First-principles data

orthorhombic SiSn (Pmm2, no. 25) was studied in PBEsol, where its volume equals 26.8 Å³ per atom. tetragonal SnCo<sub>4</sub>Mn<sub>3</sub> (I4/mmm, no. 139) was studied in PET-OMat-S (machine-learned potential), where its elastic constant C44 equals 115.5 GPa, its Poisson's ratio (Hill average) equals 0.300, its longitudinal speed of sound in a polycrystal equals 5.970 km/s, its transverse speed of sound in a polycrystal equals 3.190 km/s and its elastic Debye temperature equals 458.5 K. Co3Ge (Pm-3m) was studied in PET-OMat-S (machine-learned potential), where its volume equals 11.4 Å³ per atom. In experiments on unstrained ZnTe (zinc blende, F-43m), the highest zone-centre phonon is 177 cm⁻¹ (single crystal, 300 K, off-resonance Raman). zinc-blende ZnTe (biaxial ε<sub>∥</sub> = +2.25%, (111) plane) was studied in PBEsol (remark: without LO-TO splitting), where its highest zone-center phonon frequency equals 177 cm⁻¹.